Computed values

ScTi2Cu4 intermetallic in I4/mmm by DFT-r2SCAN -> ΔH_f -0.17 eV/atom
cesium manganese tin telluride Cs2MnSnTe4 in Fddd by r2SCAN+rVV10 -> ΔH_f -0.82 eV/atom
manganese protactinium oxide MnPa4O10 in I4/m by r2SCAN+U -> ΔH_f -3.73 eV/atom
B2S2O9 in C2 by HSE06+D3 -> ΔH_f -1.72 eV/atom
V4Ru5Zn intermetallic in P4/mmm by DFT-r2SCAN -> ΔH_f -0.35 eV/atom
bismuth iron oxide Bi5Fe2O12 in C2/m by DFT-r2SCAN -> ΔH_f -1.27 eV/atom
rubidium tin arsenide RbSn3As3 in Pnma by r2SCAN+rVV10 -> ΔH_f -0.33 eV/atom
Cu8GeS6 in Pna21 by DFT-r2SCAN -> ΔH_f -0.24 eV/atom; vs measured: Cu8GeS6 (Pmn21): formation enthalpy = -433.2 kJ/mol (EMF with Cu4RbCl3I2 solid electrolyte)